We ran r2SCANh on Al3 Cu4 Ge1 Mg8 Se16 [P4̄2m] and found that its calculated electronic band gap is 0.80 eV.

When F1 Ga1 O2 Rb2 [Pna2₁] is calculated with hybrid DFT (HSE06), the calculated smallest valence-to-conduction band separation at the same k-point is 4.11 eV and the calculated energy gap including spin-orbit interaction is 4.11 eV.

We ran DFT (r2SCAN) on the (001) facet of Al4 Co1 Pt2 Ru2 [I4/mmm] and found that its workfunction is 5.00 eV.

When Ge3 P1 Si12 Zr8 [Pmm2] is calculated with DFT (r2SCAN), the ΔE_f is -0.65 eV atom⁻¹.

When F6 Th1 Tl2 [P6̄2m] is calculated with r2SCAN+rVV10, the magnetic moment is 0.00 μB/atom.

When Cu1 Nb3 [P4/nmm] is calculated with DFT (r2SCAN), the bulk modulus B is 173 GPa.

We ran DFT (r2SCAN) on the (011) surface of Ti3Fe3AlSb3 [Imm2] (no spin) (remark: may be polar) and found that its γ_surf is 1.47 J/m^2.

We ran DFT (r2SCAN) on N6 Pt15 Rh4 Ti13 [Pm3̄m] and found that its theoretical density is 13.24 g/cm3, its decomposition energy (negative if stable) is 122 meV atom⁻¹, its E_coh is 6.30 eV atom⁻¹ and its Fermi-level density of states is 0.64 per eV per atom.

We ran r2SCAN+U on Ag7 F48 Gd1 In1 Mn7 [P1] and found that its bulk modulus B is 31 GPa.

We ran DFT (r2SCAN) on the (120) surface of YZrNi2 [Pmn21] (no spin) and found that its workfunction is 3.61 eV.

When B6 Sb1 [R3̄m] is calculated with DFT (r2SCAN), the calculated smallest valence-to-conduction band separation at the same k-point is 2.63 eV.

When N2 Si1 Sr1 Ti3 [P4/nmm] is calculated with DFT (r2SCAN), the theoretical density is 4.33 g/cm3, the decomposition energy (negative if stable) is 71 meV atom⁻¹, the E_coh is 5.63 eV atom⁻¹ and the Fermi-level density of states is 0.61 per eV per atom.

When Cu1 Si1 Zr1 [Pnma] is calculated with DFT (r2SCAN), the modulus of rigidity (G) is 92 GPa and the elastic modulus is 231 GPa.

When Sr12Ag4Te15 [C2/m] is calculated with DFT (r2SCAN), the calculated electronic band gap is 0.00 eV.

When Ac1 Ba15 La1 O48 Sn15 [R3] is calculated with B3LYP, the ΔE_f is -2.34 eV atom⁻¹.

When As1 Cs2 In1 Te1 [Pbcm] is calculated with r2SCAN+rVV10, the theoretical density is 4.59 g/cm3, the decomposition energy (negative if stable) is 48 meV atom⁻¹ and the E_coh is 2.80 eV atom⁻¹.

When the (001) surface of Sr5GeTe3 [Cmcm] is calculated with r2SCAN+rVV10, the γ_surf is 0.70 J/m^2.

We ran DFT (r2SCAN) on As2 Ge2 Ni3 Rh3 [Amm2] and found that its V/N is 15.2 Å³/atom.

When As3 Cu1 Sn2 [Cc] is calculated with r2SCAN+rVV10, the minimum anti-site pair energy is 0.81 eV.

We ran r2SCAN+rVV10 on N7 Sc4 Ta2 [I4/mmm] and found that its V/N is 11.4 Å³/atom.

When KLa2CuMo4O16 [P1] is calculated with DFT (r2SCAN), the modulus of rigidity (G) is 25 GPa and the elastic modulus is 64 GPa.

When Ba1 Bi2 Mg2 [P3̄m1] is calculated with r2SCANh, the calculated electronic band gap is 1.42 eV.

When the (0001) surface of Co18Au20Ge3 [P3] is calculated with DFT (r2SCAN), the γ_surf is 0.66 J/m^2.

When ordered ZrSe₁.₅S₁.₅ [Pm] is calculated with DFT (r2SCAN), the V/N is 23.1 Å³/atom.

We ran HSE06 with spin-orbit coupling where it matters, averaged at 300 K, over all directions on Zn2Be4SeS5 [Cm] and found that its average hole effective mass (HSE06) is 0.55 m₀.

We ran DFT (r2SCAN) on the (211) surface of TcGe [P213] and found that its γ_surf is 2.09 J/m^2.

When C5 Mo1 Ta4 [P6₃/mmc] is calculated with DFT (r2SCAN), the magnetic moment is 0.00 μB/atom.

We ran DFT (r2SCAN) on Rh2Ir2Pt4P3 [I41md] and found that its calculated electronic band gap is 0.00 eV.

When La2Ti2Si2O11 [P21/c] is calculated with DFT (r2SCAN), the bulk modulus B is 116 GPa.

We ran hybrid DFT (HSE06) on O4 Se3 [R3̄] and found that its calculated smallest valence-to-conduction band separation at the same k-point is 3.40 eV and its calculated energy gap including spin-orbit interaction is 3.21 eV.

When Ga1 Li2 Mo4 O16 Rb3 [I4̄2d] is calculated with r2SCAN+U, the V/N is 16.0 Å³/atom. In the lab, it shows a volume of 16.09 Å³/atom (296 K, diffraction).

When Sr2Zr2V2O11 [R32] is calculated with DFT (r2SCAN), the theoretical density is 3.94 g/cm3, the decomposition energy (negative if stable) is 118 meV atom⁻¹ and the E_coh is 6.43 eV atom⁻¹.